Calculated properties

Zr₃Mn₂Ga₆ (Pmmn) was studied in r²SCAN, where its V/N equals 17 Å³/atom.
Within r2SCAN+rVV10, Li2SnF6 (P-31m) is found to have a V/N of 10 Å³/atom.
Li₃Pd₄Bi (Pmma) was studied in r²SCAN, where its V/N equals 15 Å³/atom.
Within r²SCAN, Y₂S₃ (yttrium sulfide) (R3̄c) is found to have a V/N of 25 Å³/atom. As measured, Y2S3 (P21/m) has a volume of 23.57 Å³/atom (293 K, diffraction).
Within r2SCAN+rVV10, NbVF₆ (R3̄) is found to have a V/N of 13 Å³/atom.
SrNi₄O₈ (R3̄m) was studied in r2SCAN+U, where its V/N equals 13 Å³/atom.
Ca₃Mg₂Fe(CO₃)₆ (P1̄) was studied in r²SCAN, where its V/N equals 11 Å³/atom.
Within r²SCAN, Sc₄Co₄Ge₇ (I4/mmm) is found to have a V/N of 15 Å³/atom.